Computed values

Task: estimate the RPBE result for a (111)-oriented Cu3Au-type HfRh3 surface (9.1 Å thin film) (remark: doubtful: it includes the strain energy of another functional's geometry).
Answer: surface energy 1.97 J m-2

Q: What does DFT (PBE) give for Cd incorporated on the Al sublattice in Ga3AlN4 (space group P3m1, No. 156) (doped at 1 in 4, biaxially strained by +3% in the (0001) plane)?
A: The maximum spin magnetic moment on a single atom is 0.072 μB.

Q: What does DFT (PBEsol) give for MgZn3O4 (space group Pm, No. 6)?
A: The unit-cell parameter a is 5.186 Å, the lattice parameter b is 3.251 Å and the lattice parameter c is 5.601 Å.

Task: estimate the DFT (PBEsol) result for Bi4Te2Se (space group R-3m).
Answer: atomic volume 32.3 Å3/atom

Task: estimate the HSE06@PBE result for a (10-11)-oriented α-Ga2O3 surface (space group R-3c, No. 167) (6.2 Å thin film).
Answer: calculated electronic band gap 4.45 eV
In the lab, bulk Ga2O3 (α, corundum, R-3c) shows a band gap of 5.1 eV.

Task: estimate the DFT (PBE) result for MnFeNi2 (space group P4/mmm, No. 123) (remark: doubtful).
Answer: DOS within ~0.4 eV of EF 0.902 states/eV per atom and spin polarization near EF -33.17 %

Q: What does rVV10 give for Hf2ZrPtS8 (space group P-1, No. 2)?
A: The calculated electronic band gap is 0.51 eV.

Q: What does Stillinger-Weber (force field) give for Cd2SSe (space group R3m, No. 160)?
A: The atomic volume is 26.2 Å3/atom.

Task: estimate the DFT (PBE) result for a (10-10)-oriented C14 ZrAl2 surface (space group P6_3/mmc, No. 194) (4.6 Å thin film).
Answer: mean NN distance 2.728 Å, distance between the top and bottom atomic planes of the slab 3.365 Å and shortest interatomic contact 2.519 Å

Q: What does DFT (PBEsol) give for the (001) surface of C54 TiSi2 (space group Fddd) (12.7 Å film)?
A: The surface energy is 2.14 J m-2.

Q: What does DFT (r2SCAN) give for a neutral missing In atom in ScInO3 (space group R-3, No. 148) (simulation box of 40 atoms)?
A: The net spin magnetic moment per cell is 3 μB and the maximum spin magnetic moment on a single atom is 0.597 μB.

Task: estimate the DFT (PBEsol) result for Mg4ZnO5 (space group Immm, No. 71).
Answer: unit-cell parameter a 2.989 Å, lattice parameter b 4.221 Å, lattice parameter c 14.92 Å, D_calc 4.279 g/cc, mean NN distance 2.102 Å and mean bond length at the Zn site for 6-fold coordination 2.130 Å

Task: estimate the DFT (PBE) result for Hg3Zn3Te5Se (space group P31m, No. 157).
Answer: HgZnSe2–HgZnTe2 mixing energy (P3m1 endmembers as reference) 10.38 meV/atom

Q: What does AM05 give for WMoN2 (space group P3m1)?
A: The DOS within ~0.4 eV of EF is 0.396 states/eV per atom.

Task: estimate the DFT (PBE) result for a (001)-oriented rock-salt HfN surface (9.1 Å thin film).
Answer: DOS within ~0.2 eV of EF 0.456 states/eV per atom

Task: estimate the optB86b-vdW result for a (110)-oriented CoCuAl surface (space group F-43m, No. 216) (5.8 Å thin film) (remark: doubtful: it includes the strain energy of another functional's geometry).
Answer: surface energy 1.65 J m-2

Q: What does DFT (PBEsol) give for ZrMoN2 (space group P-6m2, No. 187)?
A: The elastic modulus C33 is 610.4 GPa and the elastic modulus C44 is 174.4 GPa.

Q: What does DFT (PBEsol) give for a (111)-oriented L12 AlFe3 surface (10.4 Å thin film)?
A: The DOS within ~0.2 eV of EF is 0.977 states/eV per atom, the spin polarization near EF is -15.16 % and the maximum spin magnetic moment on a single atom is 2.261 μB.

Q: What does LAK give for Al (space group Fm-3m)?
A: The DOS within ~0.4 eV of EF is 0.374 states/eV per atom.

Q: What does PBE+rVV10L give for Si incorporated on the As sublattice (6-fold site) in a sheet of As2Te3 (1 out of 12)?
A: The work function φ is 4.43 eV.

Task: estimate the rev-vdW-DF2 result for a 2D sheet of CrNbS2Se2 (space group P2/m, No. 10) (1 layer thick).
Answer: work function φ 5.47 eV

Q: What does DFT (PBEsol) give for a (100)-oriented Ru2NiSi6 surface (space group Immm, No. 71) (7.7 Å thin film) (remark: doubtful: it includes the strain energy of another functional's geometry)?
A: The surface energy is 1.51 J m-2.

Task: estimate the hybrid DFT (HSE06) result for CrSiTe3 (space group R-3, No. 148).
Answer: calculated electronic band gap 0.64 eV
In experiments on it, the band gap is 0.4 eV (layered rhombohedral R-3, single crystal, 300 K, UV-visible absorption).

Q: What does DFT (r2SCAN) give for a sheet of Sb2Te3 (space group R-3m) (1 layer)?
A: The calculated direct band gap is 1.051 eV.